{"formula": "SnSi3", "sg": "P-4m2, no. 115", "xc": "PET-OMAD-S (machine-learned potential)", "remark": "without LO-TO splitting", "highest-frequency Γ mode without LO–TO splitting [cm-1]": 452}
{"formula": "LuAuSn", "sg": "F-43m", "xc": "PET-OMAD-S (machine-learned potential)", "remark": "without LO-TO splitting", "highest-frequency Γ mode without LO–TO splitting [cm-1]": 139}
{"formula": "TaRuNiAl", "sg": "P4mm, no. 99", "xc": "PBEsol", "remark": "without LO-TO splitting", "highest-frequency Γ mode without LO–TO splitting [cm-1]": 328}
{"formula": "Ti2Ag", "sg": "I4/mmm, no. 139", "xc": "PBEsol", "remark": "without LO-TO splitting", "highest-frequency Γ mode without LO–TO splitting [cm-1]": 297}
{"formula": "Ti3Mo3Al2", "sg": "R32, no. 155", "xc": "PET-OMat-S (machine-learned potential)", "remark": "without LO-TO splitting", "highest-frequency Γ mode without LO–TO splitting [cm-1]": 311}
{"formula": "Si2As2O", "sg": "Cmc21", "xc": "PET-MAD-S 1.6 (machine-learned potential)", "remark": "without LO-TO splitting", "highest-frequency Γ mode without LO–TO splitting [cm-1]": 895}
{"formula": "wurtzite BP", "sg": "P6_3mc, no. 186", "measured": "BP (zinc blende, F-43m): highest zone-centre phonon = 794 cm⁻¹ (300 K, Raman scattering)", "xc": "PBEsol", "remark": "without LO-TO splitting", "highest-frequency Γ mode without LO–TO splitting [cm-1]": 807}
{"formula": "VSe", "sg": "P6_3/mmc, no. 194", "case": "in the unit cell of NiSe", "xc": "PBEsol", "remark": "without LO-TO splitting", "highest-frequency Γ mode without LO–TO splitting [cm-1]": 306}
{"formula": "ilmenite-type ZnTiO3", "sg": "R-3, no. 148", "xc": "PBEsol", "remark": "without LO-TO splitting", "highest-frequency Γ mode without LO–TO splitting [cm-1]": 688}
{"formula": "cubic TiC", "case": "external pressure of 6 GPa", "xc": "MEAM (force field)", "remark": "without LO-TO splitting", "highest-frequency Γ mode without LO–TO splitting [cm-1]": 690}
{"formula": "YPd2In", "sg": "Fm-3m", "xc": "PET-OMAD-S (machine-learned potential)", "remark": "without LO-TO splitting", "highest-frequency Γ mode without LO–TO splitting [cm-1]": 173}
{"formula": "NbTa", "sg": "Pm-3m, no. 221", "xc": "revPBE", "remark": "without LO-TO splitting", "highest-frequency Γ mode without LO–TO splitting [cm-1]": 188}
{"formula": "zinc-blende ZnSe", "case": "+0.75% (001) biaxial strain", "measured": "unstrained ZnSe (zinc blende, F-43m): highest zone-centre phonon = 205 cm⁻¹ (powder, 300 K, Raman scattering)", "xc": "PBEsol", "remark": "without LO-TO splitting", "highest-frequency Γ mode without LO–TO splitting [cm-1]": 208}
{"formula": "rock-salt ScAs", "sg": "Fm-3m", "xc": "PBEsol", "remark": "without LO-TO splitting", "highest-frequency Γ mode without LO–TO splitting [cm-1]": 248}
{"formula": "RuNiAl2", "sg": "P4/mmm, no. 123", "xc": "PET-OMat-S (machine-learned potential)", "remark": "without LO-TO splitting", "highest-frequency Γ mode without LO–TO splitting [cm-1]": 379}
{"formula": "TaIrCo2", "sg": "P4/mmm, no. 123", "xc": "PET-OMAD-S (machine-learned potential)", "remark": "without LO-TO splitting", "highest-frequency Γ mode without LO–TO splitting [cm-1]": 240}
{"formula": "NiCuGa", "sg": "P3m1, no. 156", "xc": "r2SCAN", "remark": "without LO-TO splitting", "highest-frequency Γ mode without LO–TO splitting [cm-1]": 258}
{"formula": "NbP", "sg": "I41md", "case": "at 12 GPa", "measured": "NbP (I41md) at ambient pressure: highest zone-centre phonon = 391 cm⁻¹ (single crystal, Raman at room temperature)", "xc": "PET-OMAD-S (machine-learned potential)", "remark": "without LO-TO splitting", "highest-frequency Γ mode without LO–TO splitting [cm-1]": 422}
{"formula": "InCu2Sb", "sg": "P-6m2, no. 187", "xc": "r2SCAN", "remark": "without LO-TO splitting", "highest-frequency Γ mode without LO–TO splitting [cm-1]": 227}
{"formula": "NbMo3", "sg": "P4/mmm", "xc": "r2SCAN", "remark": "without LO-TO splitting", "highest-frequency Γ mode without LO–TO splitting [cm-1]": 270}
{"formula": "ScMgGe", "sg": "P63/mmc", "xc": "SevenNet-l3i5 (machine-learned potential)", "remark": "without LO-TO splitting", "highest-frequency Γ mode without LO–TO splitting [cm-1]": 274}
{"formula": "AgMgPdSn", "sg": "F-43m, no. 216", "xc": "PBEsol", "remark": "without LO-TO splitting", "highest-frequency Γ mode without LO–TO splitting [cm-1]": 223}
{"formula": "AgSn", "sg": "I4_1/amd, no. 141", "xc": "PET-OMAD-S (machine-learned potential)", "remark": "without LO-TO splitting", "highest-frequency Γ mode without LO–TO splitting [cm-1]": 133}
{"formula": "AlB2-type LuB2", "sg": "P6/mmm", "xc": "r2SCAN", "remark": "without LO-TO splitting", "highest-frequency Γ mode without LO–TO splitting [cm-1]": 692}